First-principles data

According to r²SCAN+D3(BJ)+SOC, trigonal Cd2OS (space group P3m1, trigonal) (P = 2 GPa) has an atomic volume of 20 Å3/atom.

According to PET-OMAD-S (machine-learned potential), ScAlRu2 (space group Fm-3m) has an atomic volume of 15 Å3/atom.

At the PBEsol level, monoclinic ThLaN2I (space group P21/m, monoclinic) (P = 1 GPa) shows an atomic volume of 24 Å3/atom.

In the lab, GaAs (F-43m) shows a volume of 22.59 Å³/atom (diffraction). At the r²SCAN level, hexagonal gallium arsenide GaAs (space group P63/mmc, hexagonal) shows an atomic volume of 19 Å3/atom.

At the PBEsol level, monoclinic silver lead bromide AgPbBr3 (space group Pm, monoclinic) shows an atomic volume of 36 Å3/atom.

Experimentally, SiS2 (Ibam) has a volume of 24.96 Å³/atom (diffraction). According to PBEsol+D3(BJ), orthorhombic SiS2 (remark: doubtful: it relaxed to a cell whose proportions differ from the given one's by over 8%) has an atomic volume of 22 Å3/atom.

According to PBEsol, cubic manganese germanide MnGe4 (space group Im-3m, cubic) has an atomic volume of 18 Å3/atom.

At the HSE06 level, orthorhombic magnesium zinc thorium nitride MgZnTh2N4 (space group Pmm2, orthorhombic) shows an atomic volume of 16 Å3/atom.